compound & symmetry & system & method & remark & magnetization M [μB/atom] & experiment \\
\hline
orthorhombic RbNiVO4 & Pnma & - & PBE+U & - & 0.0 & - \\
trigonal Ti2VSnSe8 & P3m1 & cell parameters taken from W2VSnSe8 & TM & - & 0.1 & - \\
monoclinic Co2Pd4Ni3 & C2/m & - & DFT (PBEsol) & - & 0.8 & - \\
KLiMnO2 & C2/m & spins alternating (010) planes & LDA+U & - & 0.0 & - \\
Ca2NiN2 & I4/mmm & - & LDA+U & - & 0.0 & - \\
tetragonal gadolinium ditelluride & P4/nmm & - & PBEsol+SOC & - & 2.3 & - \\
MnGa4 & Im-3m & +2% biaxial strain in the (110) plane & DFT-LDA & not the ground state & 0.1 & - \\
orthorhombic WCrNi6 & Pmm2 & -2% [010] uniaxial strain & DFT (r2SCAN) & - & 0.0 & - \\
cubic NbCo2Pb & Fm-3m & - & DFT-LDA & - & 0.3 & - \\
tetragonal MnCoZn2 & I4/mmm & pressurized to 3 GPa & DFT (PBEsol) & - & 1.1 & - \\
rhombohedral MgGdPd4In2 & R-3m & - & DFT (PBEsol) & - & 0.9 & - \\
cubic Y3TiO & Pm-3m & - & MS-PBEl & - & 0.6 & - \\
hexagonal Fe4PtNi & P6/mmm & (0001) biaxial strain, ε = -2% & DFT-LDA & - & 1.2 & - \\
delafossite cuprous ferrite & - & - & vdW-DF-C09 & - & 1.1 & saturation moment per atom 1.25 μB (delafossite, rhombohedral, powder, in a saturating field, 8 K, pulsed-field magnetization) \\
cubic Ni7Hg & Fm-3m & - & TM & doubtful & 0.5 & - \\
monoclinic Cr2ZrTiN4 & C2/m & up-up-down spin configuration & r²SCAN-L & - & 0.0 & - \\
tetragonal Li2MnSiSe4 & I-42m & - & MS2 & - & 0.6 & - \\
tetragonal VMnIr2 & P4/mmm & - & DFT (PBEsol) & doubtful & 0.4 & - \\
tetragonal MnCdS2 & P-4m2 & cell parameters taken from MnCoS2 & rMGGAC & - & 1.2 & - \\
rhombohedral Ba2PtNiO6 & R-3m & cell parameters taken from Sr2PtNiO6 & OFR2 & doubtful: the run may have ended in a false, metastable or unconverged electronic or spin state & 0.1 & - \\
cubic Mn2CoIn & F-43m & (001) biaxial strain, ε = +2.4% & rSCAN & doubtful & 0.5 & unstrained Mn2CoIn (F-43m): saturation moment per atom 0.475 μB (polycrystal, 5 K, SQUID) \\
cubic Pu4SeS3 & Pm-3m & (001) biaxial strain, ε = +0.8% & PBEsol+SOC & - & 2.5 & - \\
LaTi2BiO6 & I4mm & - & DFT (r2SCAN) & doubtful: two programs disagree under PBEsol & 0.1 & - \\
MnFe14Co & Cmmm & -1% uniaxial strain along [100] & DFT (PBEsol) & - & 2.1 & - \\
tetragonal holmium monoselenide & I4/mmm & +2% [100] uniaxial strain & PBEsol+SOC & - & 0.0 & - \\
Fe7Pb & I4/mmm & - & DFT-LDA & - & 2.0 & - \\
rhombohedral CuCo4NiGa2 & R-3m & - & DFT (r2SCAN) & - & 0.7 & - \\
tetragonal CrZr2NbN4 & I-4m2 & ferromagnetic & DFT (PBEsol) & - & 0.4 & - \\
FeRuIr4 & P2/m & - & rev-vdW-DF2 & - & 0.3 & - \\
NiCo2HfO6 & R3 & +2.4% biaxial strain in the (0001) plane & DFT (PBEsol) & doubtful & 0.2 & - \\
rhombohedral BaCoCu2 & R-3m & - & v2-sregTM & - & 0.3 & - \\
L12 UIn3 & - & - & PBEsol+SOC & - & 0.0 & - \\